Simulation summary

| crystal | space group | case | functional | remark | result | observed |
|---|---|---|---|---|---|---|
| Sr3PBr3 | Pm-3m | - | TASK | - | orientationally averaged effective hole mass (harmonic average) 0.553 m0 | - |
| triclinic Na$_{2}$Al$_{2}$SeS$_{3}$ | No. 1 | - | HSE06 hybrid DFT | - | average distance from S to its 2 nearest neighbors 2.259 Å | - |
| orthorhombic Ga$_{4}$P$_{2}$AsSb | No. 25 | - | SCAN | - | CBM effective mass 0.07 m0 | - |
| tetragonal GaAl$_{4}$P$_{2}$As$_{3}$ | No. 119 | [110] axis strained uniaxially by -1.5% | r2SCAN meta-GGA | - | average transverse strain 0.490 % | - |
| rhombohedral Be$_{2}$Mg$_{2}$Se$_{3}$Te | No. 160 | [1$\bar{1}$00] axis strained uniaxially by +2% | r2SCAN meta-GGA | - | lowest Γ-point phonon frequency excluding acoustic modes (imaginary reported as negative) 29.16 cm⁻¹; mean clamped-ion dielectric constant 5.222; static refractive index n(0) averaged over directions 2.285 | - |
| rhombohedral MgCN$_{2}$ | No. 166 | [11$\bar{2}$0] axis strained uniaxially by -0.8% | HSE06 hybrid DFT | - | atomic volume 10.8 Å³/atom | - |
| orthorhombic La$_{2}$WN$_{4}$ | No. 70 | - | TASK | - | CBM effective mass 0.48 m0 | - |
| 2H-MoTe$_{2}$ | - | - | HSE06 hybrid DFT | - | calculated band-gap energy 1.20 eV | band gap = 1.0 eV (2H) |
| trigonal CsKLiInCl$_{6}$ | No. 156 | - | TM | - | enthalpy of formation -1.80 eV/atom | - |
| tetragonal SrGa$_{2}$ | No. 141 | - | DFT-LDA | - | density of states within about 0.2 eV of the Fermi energy 0.603 states/eV per atom | - |
| SrLaAgSn | F-43m | - | DFT (PBEsol) | - | C44 27.00 GPa; Hill-averaged Poisson ratio 0.293; polycrystalline longitudinal elastic wave velocity v$_{l}$ 3.491 km/s; polycrystalline transverse sound velocity 1.889 km/s; θ$_{D}$ from the mean sound velocity 204.2 K | - |
| monoclinic La$_{4}$PAsBiSb | No. 10 | - | SOGGA | - | atomic volume 30.4 Å³/atom | - |
| cubic Mn$_{2}$FeSn | No. 216 | - | DFT-LDA | - | density of states within about 0.2 eV of the Fermi energy 0.993 states/eV per atom; average Fermi velocity 2.334 10⁵ m/s; spin polarization around the Fermi energy -22.49 %; maximum spin magnetic moment on a single atom 3.026 Bohr magnetons | - |
| tetragonal Ag$_{2}$MgGeTe$_{4}$ | No. 82 | - | PET-MAD-S 1.6 (machine-learned potential) | - | atomic volume 31.9 Å³/atom | - |
| Pb5S4Se | I4/mmm | - | DFT (PBEsol) | - | lowest Γ-point phonon frequency excluding acoustic modes (imaginary reported as negative) 25.86 cm⁻¹ | - |
| rhombohedral RbOsF$_{6}$ | No. 148 | - | SevenNet-0 (machine-learned potential) | - | C44 1.94 GPa; Hill-averaged Poisson ratio 0.344; polycrystalline longitudinal elastic wave velocity v$_{l}$ 2.029 km/s; polycrystalline transverse sound velocity 0.990 km/s; θ$_{D}$ from the mean sound velocity 128.3 K | - |
| orthorhombic MgLiVO$_{4}$ | No. 63 | at p = 2.5 GPa | M08-HX | - | calculated minimum direct band gap 8.931 eV | MgLiVO4 (Cmcm) at ambient pressure: band gap = 3.43 eV (powder, UV-Vis diffuse reflectance) |
| orthorhombic InAl$_{3}$P$_{2}$SbAs | No. 38 | - | PET-MAD-S 1.6 (machine-learned potential) | - | bulk modulus K 64 GPa | - |
| VCo | Pm-3m | - | DFT (PBEsol) | - | net spin moment 0.91 Bohr magnetons per atom | - |
| B20 CrSi | - | - | DFT (PBEsol) | - | atomic volume 11.8 Å³/atom | volume = 12.33 Å³/atom (diffraction) |
| V5Pd | Cmmm | -2.25% uniaxial strain along [001] | DFT-LDA | - | density of states within about 0.2 eV of the Fermi energy 0.836 states/eV per atom; energy relative to the unstrained structure 4.649 meV per atom; σ$_{uniaxial}$ (tensile > 0) -5.389 GPa | - |
| cubic perovskite BaMoO3 | Pm-3m | -1% uniaxial strain along [111] | HSE12s+SOC | - | calculated band-gap energy 0.00 eV | - |
| monoclinic ordered VI$_{0.75}$Br$_{1.25}$ | No. 8 | - | rVV10 | not the ground state; doubtful | CBM effective mass 1.84 m0 | - |
| Zr6AlSn | P4/mmm | - | DFT (PBEsol) | - | lowest Γ-point phonon frequency excluding acoustic modes (imaginary reported as negative) 108.1 cm⁻¹; basal-plane resistivity due to electron-phonon scattering at room temperature 60.61 μΩ cm; c-axis electron-phonon resistivity at room temperature 61.83 μΩ cm; λ$_{e}$-ph 0.755; electron mean free path at room temperature 2.973 nm | - |